In the lab, Zr5Pb3 (P63/mcm) shows a volume of 23.04 Å³/atom (diffraction). At the r²SCAN level, Zr5Pb3 in P63/mcm shows a volume of 23.6 Å³ per atom.
As measured, NaB3H8 (Pmn21) has a volume of 8.70 Å³/atom (173 K, diffraction). At the r²SCAN+rVV10 level, NaB3H8 in Pmn21 shows a volume of 8.0 Å³ per atom.
At the r²SCAN level, α-sodium iridate shows a volume of 11.2 Å³ per atom.
According to r²SCAN, Mo2Ni3Ge in R-3m has a volume of 12.4 Å³ per atom.
Measurements on TbMg2 (P63/mmc) find a volume of 26.26 Å³/atom (diffraction). At the r²SCAN level, TbMg2 in P63/mmc shows a volume of 26.0 Å³ per atom.
In experiments on Sr2Sn (Pnma), the volume is 37.94 Å³/atom (diffraction). At the r²SCAN level, orthorhombic Sr2Sn in #62 shows a volume of 38.3 Å³ per atom.
According to r²SCAN, orthorhombic ZrSnO4 in #65 has a volume of 12.5 Å³ per atom.
At the r²SCAN+rVV10 level, monoclinic InTe5 in #8 shows a volume of 31.3 Å³ per atom.
Measurements on BaTi2O5 (C2) find a volume of 12.70 Å³/atom (293 K, diffraction). According to r²SCAN, orthorhombic barium dititanate in #62 has a volume of 13.8 Å³ per atom.
At the r²SCAN+D4 level, tetragonal Si2H2S3 in #114 shows a volume of 18.5 Å³ per atom.
According to r²SCAN, monoclinic MnFe4Ge6 in #5 has a volume of 15.0 Å³ per atom.
According to r²SCAN, Sr2HfRuO6 in I4/m has a volume of 12.9 Å³ per atom.
When MoO3 (P21/c) is measured, the volume is 13.18 Å³/atom (diffraction). According to r²SCAN+U, β′-molybdenum(VI) oxide in #14 has a volume of 13.4 Å³ per atom.
According to r²SCAN+U, Rb2Cu9CdV6O26 in Pm has a volume of 12.4 Å³ per atom.
At the r²SCAN level, FeB-type TiSi in Pnma shows a volume of 14.7 Å³ per atom.
At the r²SCAN level, Hf3SnO8 in P1 shows a volume of 11.7 Å³ per atom.